Simulation summary

1. rock-salt NaF in Fm-3m, +1% biaxial strain in the (111) plane: PET-OMat-S+D3(BJ) (machine-learned potential) mean atomic volume 12.5 Å³ per atom; vs measured: unstrained NaF (Fm-3m): volume = 12.49 Å³/atom (341 K, diffraction)
2. KMgH3 in Pm-3m: DFT-PBE mean atomic volume 13.0 Å³ per atom; vs measured: volume = 13.04 Å³/atom (diffraction)